DFT (PBE) run on Ga5Co2CrLa2 (Ibam, no. 72) finished: lattice constant a = 10.21 Å, lattice constant b = 12.78 Å, lattice constant c = 5.719 Å
SevenNet-l3i5 (machine-learned potential) run on VTaSe5 (I4mm, no. 107) finished: volume = 39.7 Å³ per atom
DFT (LDA) run on GeSc2S2Te2 (R3m, no. 160) finished: density of states within about 0.2 eV of the Fermi level = 0.924 states/eV per atom
MACE-MPA-0 (machine-learned potential) run on NiFe (R-3m), +2% uniaxial strain along [11-20], other dimensions held finished: energy relative to the unstrained cell = 3.621 meV/atom, uniaxial stress, positive in tension = 4.930 GPa
HSE06@PBE run on HfSiO4 (C2, no. 5), pressure: 4 GPa finished: computed smallest direct gap = 7.216 eV
DFT (PBE) run on NiPt (P-6m2) finished: formation energy = -0.01 eV per atom [measured: NiPt (P4/mmm): formation enthalpy -19 kJ/mol, or -0.096 eV/atom (298 K, calorimetry)]
DFT (LDA) run on NiAs-type CuSn, -0.5% uniaxial deformation along [0001] finished: lowest optical phonon at the zone centre (negative if imaginary) = 125.7 cm⁻¹
PET-OMAD-S (machine-learned potential) run on Hg8S5Se3 (P3m1, no. 156), -0.8% uniaxial deformation along [0001] finished: volume = 26.5 Å³ per atom
DFT (PBEsol) run on Fe3Pt (P4/mmm, no. 123), keeping the MnFe3 lattice finished: mean distance to the nearest neighbour = 2.365 Å, mean distance from the Pt site to its 8 nearest neighbours = 2.506 Å
DFT (PBE) run on MnP-type PdSi, +2.4% equibiaxial strain in (010), other strain components zero finished: density of states within about 0.2 eV of the Fermi level = 0.289 states/eV per atom
DFT (LDA) run on Cu2PbGeSe4 (I-4) finished: computed band gap = 0.00 eV
DFT (PBEsol) run on SnZrO4 (C2, no. 5), ε_biax = +1.5% in the (001) plane finished: mean electron effective mass = 0.77 electron masses
DFT (PBEsol) run on anatase TiO2 (I41/amd), +1% biaxial strain in the (110) plane finished: computed band gap = 2.10 eV [measured: unstrained TiO2 (anatase, I41/amd): band gap 3.2 eV (bulk)]
PBE+D4 run on Li2CS3 (C2/m, no. 12) finished: hole mass (harmonic mean over directions) = 0.992 m_e
TPSS run on Al3InO6 (Cm, no. 8) finished: mean electron effective mass = 0.34 electron masses
DFT (PBE) run on Ruddlesden-Popper Sr2TiO4 (I4/mmm), +2% biaxial strain in the (110) plane finished: lowest optical phonon at the zone centre (negative if imaginary) = 39.43 cm⁻¹, mean electronic relative permittivity = 5.010, long-wavelength refractive index (mean over directions) = 2.238 [measured: unstrained Sr2TiO4 (I4/mmm): electronic permittivity 4.5 (powder, infrared reflectivity fit)]